Q: What does GGA-PBE give for Pb2FeNbO6 (P4/mmm) (remark: doubtful)?
A: The formation energy is -1.84 eV/atom.

Task: estimate the GGA-PBEsol result for HfTiVN3 (P3m1).
Answer: formation energy -1.67 eV/atom

Q: What does GGA-PBE give for rock-salt zinc(II) oxide?
A: The formation energy is -1.27 eV/atom.
In experiments on ZnO (P63mc), the formation enthalpy is -348.28 kJ/mol (298.15 K).

Q: What does GGA-PBE give for CoFe2K2 (Cmce)?
A: The formation energy is 0.81 eV/atom.

Task: estimate the GGA-PBE result for Ga2Ni2N (P4/mmm) (remark: doubtful: it includes the strain energy of another functional's geometry).
Answer: formation energy 0.35 eV/atom

Task: estimate the GGA-PBE result for ordered Sn1.5Ge3.5C (Cm).
Answer: formation energy 0.46 eV/atom

Task: estimate the GGA-PBE result for Sr2TiIrO6 (I4/m).
Answer: formation energy -2.39 eV/atom

Task: estimate the GGA-PBEsol result for ordered Hf0.5Zr0.5O2 (P-4m2) (remark: doubtful: it includes the strain energy of another functional's geometry).
Answer: formation energy -3.52 eV/atom

Q: What does PBE+U give for MnFeLiO4 (Imma)?
A: The formation energy is -1.96 eV/atom.

Q: What does GGA-PBEsol give for a sheet of NbMoS4?
A: The formation energy is -1.04 eV/atom.

Q: What does RPBE give for ZrNbSi2O8 (I-4m2) (remark: doubtful: it includes the strain energy of another functional's geometry)?
A: The formation energy is -2.55 eV/atom.

Task: estimate the r2SCAN+rVV10 result for TaSSe (P-6m2) (remark: doubtful: it includes the strain energy of another functional's geometry).
Answer: formation energy -1.07 eV/atom

Q: What does PET-OMat-S (machine-learned potential) give for NiLi2As2 (Cmcm)?
A: The formation energy is -0.46 eV/atom.

Task: estimate the PET-OMAD-S (machine-learned potential) result for BiAuInAg9 (P3m1).
Answer: formation energy 0.01 eV/atom

Task: estimate the LDA result for Pb2ZrTiO6 (lead zirconate titanate 50/50) (Pmm2).
Answer: formation energy -2.77 eV/atom

Task: estimate the GGA-PBEsol result for TaSiC2 (P3m1).
Answer: formation energy 0.10 eV/atom

Task: estimate the GGA-PBEsol result for InAg2 (P63/mmc).
Answer: formation energy -0.02 eV/atom

Task: estimate the r²SCAN result for TaNbN2 (Pmm2).
Answer: formation energy -1.37 eV/atom

Task: estimate the LDA result for ordered Zr0.5Ti0.5I4 (P2).
Answer: formation energy -1.22 eV/atom

Q: What does r²SCAN give for Pd3Pt2Mn5 (P2/m) (remark: doubtful: it includes the strain energy of another functional's geometry)?
A: The formation energy is -0.58 eV/atom.

Task: estimate the GGA-PBE result for YTaO4 (yttrium orthotantalate) (P-4m2) (remark: doubtful: it includes the strain energy of another functional's geometry).
Answer: formation energy -3.07 eV/atom
As measured, YTaO4 (M' monoclinic, P2/c) has a formation enthalpy of -2067 kJ/mol (powder, 298 K, oxide melt solution calorimetry with literature oxide enthalpies).

Q: What does LDA give for SnZnO2 (I4mm)?
A: The formation energy is -1.54 eV/atom.

Q: What does GGA-PBE give for Sn4Si3C (P3m1)?
A: The formation energy is 0.45 eV/atom.

Task: estimate the PBE+D3 result for ordered In0.125Al0.875P (R3m).
Answer: formation energy -0.58 eV/atom

Q: What does WC give for FeScO3 (R3c) (remark: doubtful: it includes the strain energy of another functional's geometry)?
A: The formation energy is -2.36 eV/atom.

Task: estimate the GGA-PBEsol result for NaPb (P4/mmm).
Answer: formation energy -0.14 eV/atom
Measurements on NaPb (I41/acd) find a formation enthalpy of -45.9 kJ/mol, or -0.238 eV/atom (298 K).

Task: estimate the rev-vdW-DF2 result for Al3B3N5As (P3m1) (remark: doubtful: the cells may differ in a second way, such as a distortion that only some of them made, so their differences needn't come from the stated change).
Answer: formation energy -0.56 eV/atom

Q: What does PBE+U give for NiMnSr2O5 (Ima2)?
A: The formation energy is -2.25 eV/atom.

Task: estimate the PET-OMAD-S (machine-learned potential) result for ScB2N3 (Amm2) (remark: doubtful: it includes the strain energy of another functional's geometry).
Answer: formation energy -0.92 eV/atom

Q: What does LDA give for Sn2Ge4Se3Te3 (Cm) (remark: doubtful: it includes the strain energy of another functional's geometry)?
A: The formation energy is -0.20 eV/atom.

Task: estimate the SevenNet-l3i5 (machine-learned potential) result for GeBi2Se2Te2 (I-4m2).
Answer: formation energy -0.16 eV/atom

Task: estimate the GGA-PBEsol result for ordered Sn0.1Si0.4Ge0.5 (I-4).
Answer: formation energy 0.04 eV/atom